DFT results

formula	symmetry	functional	remark	volume per atom [A^3/atom]	observed
Ba4Mg5Y	P4/mmm	PET-OMat-S (machine-learned potential)	-	38.1	-
RuIr3Co2	P-1	DFT (PBEsol)	not the ground state	12.8	-
Sr3MgIn	Cmcm	DFT (PBEsol)	-	36.8	-
Dy2AuAl6Si4	R-3m	DFT (r2SCAN)	not the ground state	19.9	volume 19.61 Å³/atom (293 K, diffraction)
SrCaPd2Ga4Si2	C2	DFT (PBEsol)	-	18.4	-
Mg4ScSe5	I4/mmm	PET-MAD-S 1.6 (machine-learned potential)	-	20.8	-
Ti2ZnAl3	P2/m	hybrid DFT (HSE06)	-	15.5	-
CsClF2	Pnnm	DFT (r2SCAN)	doubtful: it relaxed to a cell whose proportions differ from the given one's by over 8%	26.4	-
MgZn5O6	C2/m	rigid-ion Morse (force field)	-	9.1	-
TiWCu	P4/nmm	DFT (PBEsol)	-	14.3	-
Ru5Ni3Ir3Co	Imm2	DFT (PBEsol)	-	12.6	-
LuSc3CS3	Amm2	DFT (PBEsol)	-	16.5	-
antiperovskite La3InN	Pm-3m	DFT (PBEsol)	-	26.0	volume 26.96 Å³/atom (diffraction)
SiGeC4N8	P-43m	MACE-MPA-0 (machine-learned potential)	-	22.8	-
Ta3Ti3WCo5	Imm2	EAM (force field)	-	14.7	-
Cs2MgPbAs2	P-4m2	PET-MAD-S 1.6 (machine-learned potential)	-	34.7	-
ordered Cd0.6Zn0.4S	Imm2	hybrid DFT (HSE06)	-	23.1	-
BaSrSn4O6	Amm2	DFT (PBEsol)	-	19.3	-
TiV2Ta3Ge3	Amm2	DFT (r2SCAN)	-	15.7	-
SiGe3S4Se4	P1	HSE06+D3	-	27.3	-
ordered Sc2Te2.5Se0.5	C2	SevenNet-l3i5+D3(BJ) (machine-learned potential)	-	28.2	-
Th2NAsO	P2/m	DFT (r2SCAN)	-	20.0	-
Hf4Pd2Ag3Au3	I4mm	optPBE-vdW	-	18.4	-
Ti4C2SnPb	P2/m	DFT (PBEsol)	-	15.0	-
La4TeSe2S5	P1	DFT (r2SCAN)	-	25.4	-
Sr2CdAl7	P-4m2	DFT (PBEsol)	-	22.1	-
Sc4Hf4Co3IrCu4	P-43m	DFT (PBEsol)	-	15.8	-
Sc4ZrTi3Co8	Pm-3m	DFT (r2SCAN)	doubtful	14.8	-
Fe2Ir3RhPt3	Cm	DFT (PBEsol)	not the ground state	13.8	-
Li3Ag6Au2	C2/m	PET-OMAD-S (machine-learned potential)	-	15.9	-
Cu2Sn3Pb	Pn-3m	DFT (PBEsol)	-	22.4	-
Fe	P6/mmm	MEAM (force field)	-	11.9	Fe (Im-3m): volume 11.73 Å³/atom (diffraction)